First-principles data

| compound | symmetry | system | theory | volume [Å³/atom] | measured |
|---|---|---|---|---|---|
| RhCoAs | Pnma | +1.2% uniaxial strain along [010] | DFT-PBE | 13.2 | unstrained RhCoAs (Pnma): volume 12.99 Å³/atom (diffraction) |
| NbWCSi | P4/mmm | - | DFT-PBE | 13.7 | - |
| Co-Ag-Al compound CoAg4Al7 | P2/m, No. 10 | under an applied pressure of 4 GPa | DFT-PBE | 16.2 | - |
| GeSi2C2 | R3m, No. 160 | under an applied pressure of 1.5 GPa | DFT (LDA) | 11.9 | - |